DFT results

crystal  symmetry  system  lab value  theory  result
L10 CrPt  -  (1 0 1) surface  -  r2SCAN meta-GGA  work function 4.7 eV
rutile-type silicon dioxide  -  -  optical gap = 8.75 eV (single crystal, 290 K, optical absorption threshold)  r2SCAN meta-GGA  computed band gap 6.5 eV
silicon sesquioxide (Si$_{2}$O$_{3}$)  R$\bar{3}$c  -  -  r2SCAN meta-GGA  computed band gap 4.8 eV
MnInGaAlO6  Pna21  -  -  r2SCAN meta-GGA  net magnetic moment 0.0 μB per atom